First-principles data

When HfFeIr2Co2Al2 [P-4m2] is calculated with PBEsol, the volume is 13.4 Å³ per atom.
When strontium iridium germanide (SrIrGe$_{3}$) [I4mm] ([110] axis strained uniaxially by +0.75%) is calculated with PBEsol, the volume is 20.0 Å³ per atom.
We ran r2SCAN on Ti$_{4}$ZnRh intermetallic [P4/nmm] (under 8 GPa) and found that its volume is 14.9 Å³ per atom.
We ran PET-OMat-S (machine-learned potential) on Ti3MoCu2 [P-3m1] and found that its volume is 14.9 Å³ per atom.
We ran HSE06 on Ti₂BiScBa₂O₉ [Cmmm, No. 65] and found that its volume is 12.8 Å³ per atom.
We ran r2SCAN on nickel tin antimonide (Ni$_{2}$SnSb) [P-6m2] (+0.75% isotropic strain within the (11-20) plane) and found that its volume is 17.1 Å³ per atom.
We ran PBEsol on V5Te4 [I4/m] and found that its volume is 19.6 Å³ per atom.
We ran PET-OMat-S (machine-learned potential) on WTaMoCo$_{5}$ intermetallic [Cm] and found that its volume is 12.6 Å³ per atom.
We ran MACE-MPA-0 (machine-learned potential) on Ga$_{2}$B$_{2}$P$_{3}$Sb [R3m] and found that its volume is 17.9 Å³ per atom.
We ran r2SCAN on BaMg$_{2}$Si$_{2}$O$_{7}$ [C2/c] and found that its volume is 13.2 Å³ per atom. When BaMg2Si2O7 (C2/c) is measured, the volume is 13.19 Å³/atom (diffraction).
When body-centered cubic tantalum is calculated with OFR2, the volume is 17.8 Å³ per atom. In the lab, it shows a volume of 18.06 Å³/atom (diffraction).
When manganese tetraboride [Immm] is calculated with PBEsol, the volume is 7.2 Å³ per atom. In experiments on MnB4 (C2/m), the volume is 7.33 Å³/atom (diffraction).